When a neutral He interstitial in Sr2Pt4Si3 (C2) (36-atom cell) is calculated with HLE17, the electronic density of states near the Fermi level (within about 0.4 eV) is 0.529 states/eV per atom.
We ran SevenNet-0 (machine-learned potential) on Ba1 Ir1 Rh1 Sn2 (P4/nmm, #129) and found that its single-crystal elastic constant C44 is 9.05 GPa, its Poisson's ratio (Voigt–Reuss–Hill average) is 0.427, its longitudinal sound velocity vl (polycrystalline) is 3.400 km/s, its transverse elastic wave velocity in the polycrystal is 1.213 km/s and its Debye temperature from elastic constants is 141.8 K.
When a Zn dopant on a Cd site (Zn_Cd) (site 2 of 2) in Cd2 Hg2 Mg1 Te5 (Cm, #8) (1 in 6) is calculated with HSE06, the calculated widest DOS gap near the Fermi level EF is 0.857 eV and the calculated HOMO-LUMO energy gap ΔEHL is 0.857 eV.
We ran HSE06 on Ni3AuPb6 (C2/m) and found that its electronic density of states near the Fermi level (within about 0.4 eV) is 0.392 states/eV per atom.
When the (100) surface of Cd2Zn3S5 (C2) (17.6 Å film) is calculated with PET-MAD-S 1.6 (machine-learned potential), the surface energy γ is 0.91 J/m^2.
We ran HSE06+D3(BJ) on the C1 La1 O1 (010) surface (C2/m, #12) (7.9 Å film) and found that its calculated direct band gap is 4.392 eV.
When barium yttrium oxide (Fd-3m, #227) is calculated with WC, the K0 is 112 GPa.
When Nb1 Ru3 Ti2 (P4/mmm, #123) is calculated with vdW-DF-cx, the electronic density of states near the Fermi level (within about 0.4 eV) is 0.622 states/eV per atom.
We ran optB88-vdW on Ni substituting for Rh in CsCl-type RhIn (Pm-3m) (12.5% Ni) and found that its electronic density of states near the Fermi level (within about 0.4 eV) is 0.540 states/eV per atom.
We ran HSE06 on Au1 Cu1 Rb2 Te2 (C2/m, #12) and found that its calculated band gap Eg is 2.27 eV.
We ran PBEsol on Cu1 O1 S1 Zn1 (P3m1, #156) and found that its lowest optical phonon frequency at Γ (imaginary shown as negative) is 71.04 cm⁻¹.
When the Rb2 Se5 Si2 (100) surface (C2/c, #15) (7.9 Å film) is calculated with HSE06 (remark: doubtful: it includes the strain energy of another functional's geometry), the surface energy γ is 0.09 J/m^2.
When full-Heusler HfNi2Sn is calculated with r²SCAN+rVV10, the average volume per atom is 14.9 A^3/atom. In the lab, it shows a volume of 15.19 Å³/atom (diffraction).
We ran HSE06 on a Pb dopant on a Ti site (Pb_Ti) in NiAs-type titanium(II) selenide (P6_3/mmc, #194) (1 in 18) (remark: doubtful: the k-mesh, or the interpolation on it, may be too coarse) and found that its electronic density of states near the Fermi level (within about 0.4 eV) is 0.470 states/eV per atom.
When a F dopant on an O site (F_O) (2-fold site) in lithium metaniobate (Pm, #6) (1 in 18) is calculated with HSE06 (remark: doubtful: it includes the strain energy of another functional's geometry), the substitution energy is -0.44 eV.
We ran PBEsol on the Al1 Cu1 Pd1 Zn1 (110) surface (P4mm, #99) (8.6 Å film) and found that its surface energy γ is 1.34 J/m^2.
We ran PET-OMAD-S (machine-learned potential) on the (010) surface of RbK2Cl3 (Immm) (9.5 Å film) and found that its surface energy γ is 0.12 J/m^2.
When a Bi dopant on a Ti site (Bi_Ti) (8-fold site) in Sn3 Ti5 (P6_3/mcm, #193) (1 in 20) is calculated with PBEsol, the electronic density of states near the Fermi level (within about 0.4 eV) is 0.955 states/eV per atom.
We ran r2SCAN on Au1 K5 O2 Te1 (P4/mmm, #123) and found that its formation energy per atom is -1.21 eV/atom.
When a Ga dopant on a Sn site (Ga_Sn) in orthorhombic perovskite cadmium metastannate (1 in 8) is calculated with SevenNet-l3i5 (machine-learned potential), the substitution energy is 0.99 eV.
When Pt2 S1 Se7 Sn2 (Cm, #8) is calculated with rVV10, the K0 is 42 GPa.
We ran AM05 on a Si dopant on a Ge site (Si_Ge) (next to 4 Ge and 4 Zr) in Au1 Ge2 Zr1 (P4/nmm, #129) (1 in 16) and found that its electronic density of states near the Fermi level (within about 0.4 eV) is 0.452 states/eV per atom.
When Ta4V3Rh (P4/mmm) is calculated with optB88-vdW, the electronic density of states near the Fermi level (within about 0.4 eV) is 1.119 states/eV per atom.
When a (110)-oriented film of Ca3 Se4 Sn1 (about 12 Å thick ({100} on the underlying cubic axes), with Zn for the outermost Ca) is calculated with r2SCAN, the E_vac − E_CBM is 5.11 eV.